First-principles data

RuNbN2 in P4/mmm, No. 123, under 9 GPa / AM05 / DOS within ~0.2 eV of EF 0.531 states/eV per atom / ⟨vF⟩ 4.071 10⁵ m/s
TiSnSe2S2, sheet, on the lattice of ZrSnSe2S2 / GGA-PBE / average nearest-neighbor distance 2.514 angstrom / vertical distance between the top and bottom atoms 2.966 angstrom / ⟨d⟩ from the Ti site to its 6 NNs 2.559 angstrom
BPS4 in I222, No. 23, +2.4% equibiaxial strain in (001) / GLLB-SC / calculated Eg 3.72 eV [observed: unstrained BPS4 (alloy, Ibam): band gap 3.3 eV (UV-vis-NIR spectroscopy)]
SnGeSe4 in I-4, -0.75% biaxial strain in the (001) plane / MS2 / directional harmonic mean hole mass ⟨1/mh*⟩⁻¹ 0.512 m_0 / E(ε) − E(0) 0.155 meV atom⁻¹ / half-trace of the in-plane stress tensor (compression negative) -0.071 GPa
YLu2AlN4 in R3m, No. 160 / SevenNet-l3i5 (machine-learned potential) / softest optical mode frequency at q = 0 (negative if unstable) 81.28 cm-1
bct Si in I4/mmm, No. 139 / r²SCAN / atomic volume 21.3 A^3/atom [observed: Si (Fd-3m): volume 20.02 Å³/atom (298 K, diffraction)]
hcp Mg in P63/mmc / PBE+D3 / DOS within ~0.2 eV of EF 0.369 states/eV per atom
ordered Ga0.5Al1.5BAs3 in Cm, No. 8, -1.5% equibiaxial strain in (001) / GGA-PBE / effective mass of electrons 0.22 m_0
PbSiGe2 in Pmm2, No. 25 / WC / DOS within ~0.2 eV of EF 0.084 states/eV per atom
ordered Sn0.1Ge0.9 in Imm2, No. 44, under 6 GPa / GFN1-xTB (tight binding) / atomic volume 23.2 A^3/atom
SnGeSiS6 in Cc, -1% biaxial strain in the (001) plane / GGA-PBE / atomic volume 25.4 A^3/atom
Sr2ZrSnO6 in I4/m, +0.75% biaxial strain in the (001) plane / PET-MAD-S 1.6 (machine-learned potential) / E(ε) − E(0) 1.352 meV atom⁻¹ / half-trace of the in-plane stress tensor (compression negative) 2.110 GPa
ordered NiSi0.25Ge0.75 in Pm, No. 6 / r²SCAN / DOS within ~0.2 eV of EF 0.278 states/eV per atom
WSSe in P-6m2, No. 187 / GGA-PBEsol / calculated minimum direct band gap 0.973 eV [observed: WSSe (alloy, P63/mmc): optical gap 1.77 eV (1 layer, micro-photoluminescence peak)]
Nb3Ga in Pm-3n, No. 223, keeping the V3Ga lattice / GGA-PBE / DOS within ~0.2 eV of EF 0.957 states/eV per atom
CuGaSi in P4/nmm, No. 129 / GGA-PBE / atomic volume 16.3 A^3/atom